Calculated properties

DFT-r2SCAN run on AlB2-type zirconium boride finished: E_form = -1.1 eV/atom [measured: formation enthalpy = -322.6 kJ/mol (single crystal, 298.15 K, recommended value)]
DFT-r2SCAN run on Lu2ScRhC4 in Immm finished: volume per atom = 12 Å³ per atom
DFT-HSE06 run on Ba₃Zr₂S₇ in I4/mmm, No. 139 finished: calculated Eg^dir = 1.57 eV [measured: Ba3Zr2S7 (P42/mnm): band gap = 1.28 eV (single crystal, 295 K, photoluminescence peak)]
DFT-r2SCAN run on zirconyl sulphate in C2/c, No. 15 finished: high-frequency dielectric constant ε∞ = 3.22, lowest optical phonon frequency at Γ = 47 cm-1, highest phonon frequency at Γ with the non-analytical term correction = 1286 cm-1, average frequency ω_avg of the polar lattice vibrations = 60 cm-1
DFT-r2SCAN run on NaRhO2 in P63mc finished: volume per atom = 11 Å³ per atom [measured: NaRhO2 (R-3m): volume = 10.75 Å³/atom (diffraction)]
DFT-r2SCAN run on Yb₃Tl₂H₂ in I4/mmm, No. 139 finished: calculated VBM–CBM gap = 0.0 eV
DFT-r2SCAN run on Li2BaGeO4 in P63cm finished: volume per atom = 13 Å³ per atom
vdW-DF-cx run on CsAuS in Cmcm finished: net magnetic moment μ = 0.0 μB/atom
G₀W₀@r2SCAN run on Li₂B₅N₅(BH₄)₂ in P1, No. 1 finished: calculated difference between the direct and fundamental G0W0 band gaps without excitonic effects = 0.00 eV
r2SCAN+rVV10 run on TcIrB₄ in P2₁/m, No. 11 finished: E_form = -0.3 eV/atom
DFT-PBEsol run on Ti₂CP in P6₃/mmc, No. 194 finished: logarithmically averaged phonon energy ħω_log = 34.5 meV, intrinsic London penetration depth = 61 nm, ξ0 (clean limit) = 34 nm, Fermi-surface variation of the superconducting energy gap Δ = 56 %, product λ⟨ω²⟩ of EPC constant and mean square phonon frequency = 1225 meV²
phonons alone in PBEsol, at 300 K run on LiRe₂ in P6₃/mmc, No. 194 finished: electron mean free path at 300 K = 5.8 nm
DFT-r2SCAN run on LiIrIn2 in Fm-3m finished: room-temperature resistivity = 9 μΩ-cm
DFT-PBE run on Li₂Pd₂Sb in R3̄m, No. 166 finished: calculated VBM–CBM gap = 0.0 eV
r2SCAN+rVV10 run on Li₄In₂H in Cmmm, No. 65 finished: volume per atom = 16 Å³ per atom
r2SCAN+rVV10 run on HgAl2Te4 in I-4 finished: theoretical density = 5.65 g/cm^3, decomposition energy ΔEd (compound minus competing phases) = -28 meV per atom, cohesive energy (E_coh) = 3.06 eV/atom [measured: density = 5.81 g/cm³ (defect chalcopyrite, structure assignment marked uncertain)]